Computed values

Measurements on LaSe (Fm-3m) find a volume of 27.65 Å³/atom (diffraction). Calculations on rock-salt lanthanum monoselenide (Fm3̄m, No. 225) with GGA-PBEsol yield a volume per atom of 27 Å³ per atom. With r²SCAN, we obtain for a (010)-cut slab of intermetallic La₅RuSn₂ (slab thickness of about 12 Å, indexed in the ordered cell, La atoms nearest the surface replaced with Y) a DOS within ~0.2 eV of E_F of 0.935 states/eV per atom. Calculations on La4Cd2Zn2SbP3O4 (Fmm2) with GGA-PBEsol yield a density of 6.438 g/cm^3, a nearest-neighbor distance averaged over all atoms of 2.486 Å, a cell parameter a of 8.238 Å, a b lattice parameter of 8.239 Å, a cell length c of 18.09 Å and an average distance between Sb and its 4 nearest neighbours of 2.770 Å. With AM05, we obtain for a substitutional Ba impurity at the Rb site (BaRb) in Rb₂PdSe₂ (rubidium palladium selenide) (Immm, No. 71) (1 out of 16) (remark: doubtful: it includes the strain energy of another functional's geometry) an energy of substitution of -1.1 eV. Calculations on a (100)-cut slab of LaZnAs₂ (lanthanum zinc arsenide) (slab thickness of about 8 Å, indexed in the ordered cell, Zn atoms nearest the surface replaced with Ag) with HSE yield a calculated band-gap energy of 0.0 eV. With WC, we obtain for the Ga₂PBi(110) surface (I4̄2d, No. 122) (film 4.2 angstroms in thickness) an electron affinity (EA) of 3.6 eV. Calculations on intermetallic WPd₃Au (Cm, No. 8) with GGA-PBEsol yield a volume per atom of 15 Å³ per atom. With PET-MAD-S 1.6 (machine-learned potential), we obtain for a substitutional Al impurity at the Sn site (AlSn) in TiSnS₄ (titanium tin sulfide) (Pnc2, No. 30) (1 out of 4) an energy of substitution of -1.5 eV. Calculations on intermetallic VW₃Rh₈ (C2/m, No. 12) with SOGGA11 yield a DOS within ~0.4 eV of E_F of 0.852 states/eV per atom. With SOGGA11-X, we obtain for Li substituting for Ni in cubic RbNiF3 (Pm-3m) (1 in 6) (remark: doubtful) a calculated maximum gap around the Fermi energy of 3.667 eV. In the lab, HfS2 (P-3m1) shows a = 3.63, c = 5.854 Å (1T). Calculations on 1T-hafnium disulfide with r²SCAN+D3(BJ) yield a cell parameter a of 3.630 Å and a cell length c of 5.878 Å. With HISS+SOC, we obtain for a substitutional Ni impurity at the Co site (Ni_Co) (next to 7 Si and 1 V) in VCo₂Si₃ (vanadium cobalt silicide) (R3m, No. 160) (1 out of 8) a DOS within ~0.4 eV of E_F of 0.212 states/eV per atom.